According to rSCAN, CuSiSb₂ [P4/mmm, tetragonal] (under 2 GPa) has an atomic volume of 19.6 Å3/atom. According to PET-OMat-S (machine-learned potential), cubic SrTiO₃ [Pm-3m, cubic] (ε_[001] = +1%, uniaxial) has an E_strained − E_unstrained of 0.963 meV per atom and a uniaxial normal stress (compression negative) of 2.489 GPa. As measured, ZrS2 (1T trigonal (phase I), P-3m1) has a highest zone-centre phonon of 332.7 cm⁻¹ (powder, Raman scattering). According to LDA, ZrS₂ [P4₂/nmc, tetragonal] (remark: without LO-TO splitting) has a top zone-centre optical mode of 381 1/cm. According to rev-vdW-DF2, Sc₂SeTe₂ [R-3m, rhombohedral] has a crystal density of 5.230 g/cm^3, an avg. NN distance r_NN of 2.830 Å, an a of 3.974 Å, a c-axis length of 29.53 Å and an average Sc-site bond length (6 nearest neighbors) of 2.837 Å. According to PBE, AuCdSb [F-43m] (+2.4% uniaxial strain along [001], other dimensions held) has an average DOS within approximately ±0.2 eV of the Fermi level of 0.316 states/eV per atom, a Fermi-surface average of v_F of 8.715 10⁵ m/s, an E_strained − E_unstrained of 3.200 meV per atom and a uniaxial normal stress (compression negative) of 1.895 GPa. According to PBEsol, PbSn [F222, orthorhombic] (+0.5% isotropic strain within the (100) plane) has a maximum distance from Pb to its first-shell neighbors of 3.230 Å and a relative change in the (100) interplanar spacing of -0.266 %. According to PBE, SrHfAs6 [Cm] has a formation energy of -0.36 eV atom⁻¹. At the rev-vdW-DF2 level, TaWAl [P-6m2, hexagonal] shows a formation energy of 0.21 eV atom⁻¹. At the PET-OMat-S (machine-learned potential) level, In₄N₃As [Pmm2, orthorhombic] (under 10 GPa) shows an atomic volume of 17.2 Å3/atom. In experiments on unstrained MnAl2O4 (spinel, Fd-3m), the ordered moment is 3.7 μB (for Mn, neutron diffraction). At the PBEsol level, MnAl₂O₄ [Fd-3m, cubic] (cell parameters taken from MnV₂O₄) shows a highest spin moment of any atom of 4.307 μ_B. At the PBEsol level, Hf₂ZrV₂O₁₀ [R3m, rhombohedral] shows a formation energy of -2.99 eV atom⁻¹. At the r2SCAN level, Mo3Sb7 [Im-3m] (+1.5% uniaxial strain along [111]) shows an atomic volume of 22.4 Å3/atom. When Cs2Te (Pnma) is measured, the formation enthalpy is -363 kJ/mol (at 298.15 K, by solution calorimetry). At the PET-OMAD-S+D3(BJ) (machine-learned potential) level, Cs₂Te [Fm-3m, cubic] shows a formation energy of -1.04 eV atom⁻¹. At the PBE level, VRe₄ [Fmmm, orthorhombic] shows a formation energy of 0.08 eV atom⁻¹. According to LDA, HfGeO₄ [Cmmm, orthorhombic] (+1% isotropic strain within the (001) plane) has a maximum distance from O to its first-shell neighbors of 2.094 Å and a relative change in the (001) interplanar spacing of -0.622 %. At the r²SCAN+rVV10 level, PbSnSbBi [R3m, rhombohedral] shows a calculated band-gap energy of 0.00 eV. At the PBEsol level, GaAl₂PAs₂ [P3m1, trigonal] (under 3 GPa) shows a relative change in volume ΔV/V_0 of -3.570 %. In the lab, unstrained BaO (Fm-3m) shows an electronic permittivity of 3.83 and a refractive index of 1.98 (at 589 nm, made by fusion). According to PBE, NiAs-type BaO [P6₃/mmc, hexagonal] (+0.5% isotropic strain within the (0001) plane) has a lowest zone-center optical phonon frequency (negative if imaginary) of 73.15 1/cm, an average high-frequency dielectric constant of 4.483, a static refractive index n(0) averaged over directions of 2.117 and a birefringence (n_e − n_o) of 0.053. At the r2SCAN level, Ti5NbC3N3 [Cm] (-0.8% uniaxial strain along [100]) shows an atomic volume of 10.0 Å3/atom. At the PET-OMat-S (machine-learned potential) level, h-TiAl₂ (ε_[100] = +2.4%, uniaxial) (remark: without LO-TO splitting) shows a top zone-centre optical mode of 346 1/cm. When FeCo (Pm-3m) is measured, a = 2.856 Å and the density is 8.2 g/cm³ (wairauite). According to PBE, alpha′-FeCo has an a of 2.842 Å, a crystal density of 8.305 g/cm^3 and an avg. NN distance r_NN of 2.461 Å. According to PBE, SnSi3 [P3m1] (remark: without LO-TO splitting) has a top zone-centre optical mode of 449 1/cm. According to LDA, Ga3PAs2 [P63mc] has a formation energy of -0.32 eV atom⁻¹. According to PBEsol, Ni₃Ag₃Sn₂ [Pmm2, orthorhombic] has an average DOS within approximately ±0.2 eV of the Fermi level of 0.577 states/eV per atom.